Simulation summary

When Zn4CdS5 [I-4m2, tetragonal] is calculated with DFT-PBE, the theoretical minimum direct band gap is 1.689 eV. Experiment gives Zn4CdS5 (alloy, F-43m) a band gap of 3.25 eV (film, 190 nm, optical absorption).

When PbAs2S2Te2 [R-3m, rhombohedral] is calculated with DFT-PBE, the theoretical minimum direct band gap is 0.382 eV.